Computed values

According to HSE06, Sr32NbV7N32 [P1] has a calculated band gap of 0.6 eV.
At the r²SCAN+rVV10 level, YbNiBi [F-43m] shows a calculated band gap of 0.0 eV.
According to r2SCAN, Ga4Pt4K [I422] has a calculated band gap of 0.0 eV.
At the HSE06 level, TiNiP [Pnma] shows a calculated band gap of 0.0 eV.
At the r²SCANh level, Mg23Zn8GeS32 [P-42m] shows a calculated band gap of 2.5 eV.
According to an optimally tuned hybrid with spin-orbit coupling, α-As4S4 has a calculated band gap of 2.9 eV. As measured, it has a band gap of 2.5 eV (realgar).
At the HSE06 level, W2CuDyO8 [P-1] (remark: 4f levels left out) shows a calculated band gap of 2.3 eV.
According to HSE06, BaZrTeO6 [P312] has a calculated band gap of 4.4 eV.
At the r²SCAN+D4 level, Ge2Te3 [P-31m] shows a calculated band gap of 0.7 eV.
According to r²SCANh, Ti15ZrSr4Ba12O48 [R3m] has a calculated band gap of 3.6 eV.
According to r2SCAN, Al3AuMg3Ge2 [P-62m] has a calculated band gap of 0.0 eV.
According to HSE06, ZnHg2Te2S [Cmc21] has a calculated band gap of 0.8 eV.
At the r2SCAN level, FeY6Sb2 [P-62m] shows a calculated band gap of 0.0 eV.
According to r²SCAN+rVV10, MnGa3N20O56 [P1] has a calculated band gap of 1.4 eV.
According to HSE06, Cu8Ti15SnO40 [P1] has a calculated band gap of 3.5 eV.
According to PBE0, scheelite-type ZnCaF4 has a calculated band gap of 8.4 eV.
According to r2SCAN, Ga3ZnLa [I-4m2] has a calculated band gap of 0.0 eV.
According to r2SCAN, SrCuO2 [Cmcm] has a calculated band gap of 1.1 eV. Measurements on it find an optical gap of 1.42 eV (roughly, for light polarised along the Cu–O chains, at 300 K, by optical absorption and photoreflectance, on a single crystal).
At the r2SCAN level, TlPrTe4 [P4/nbm] (remark: 4f levels left out) shows a calculated band gap of 0.4 eV.
At the r²SCAN+rVV10 level, RhSc3 [P63/mmc] (no spin) shows a calculated band gap of 0.0 eV. Experimentally, RhSc3 (phase not stated) has a band gap of 0 eV (a metal, no gap).
According to HSE06, Sc3O4Br [Pmmn] has a calculated band gap of 3.6 eV.
According to HSE06, Ga3InO6 [Cm] has a calculated band gap of 3.3 eV. Experiment gives In0.5Ga1.5O3 (alloy, monoclinic beta-Ga2O3 type (dominant), C2/m) a band gap of 4.55 eV (film).
At the DD-r²SCANH with spin-orbit coupling level, V3RbO8 [P21/m] shows a calculated band gap of 4.4 eV.
At the r2SCAN level, Ga2NiSe4 [I-4] (no spin) shows a calculated band gap of 0.0 eV.
At the HSE06 level, AlInTe3 [Cc] shows a calculated band gap of 1.8 eV.
At the r2SCAN level, NiU [I213] shows a calculated band gap of 0.0 eV.
According to HSE06, BaZrAs2O8 [C2/m] has a calculated band gap of 5.8 eV.
At the HSEsol level, Al8In3ScSb12 [P1] shows a calculated band gap of 1.7 eV.
According to HSE06, defect chalcopyrite Al2ZnSe4 has a calculated band gap of 3.3 eV. Experiment gives Al2ZnSe4 (I-4) a band gap of 3.5 eV (single crystal, 298 K).
According to HSE06, In3CuAs2Se2 [P-4m2] has a calculated band gap of 0.5 eV.
According to r²SCANh, Ti12Sn3O29(CO3) [P1] (no spin) has a calculated band gap of 3.9 eV.
At the r2SCAN level, Nb8Ta7C16Te [P-1] (no spin) shows a calculated band gap of 0.0 eV.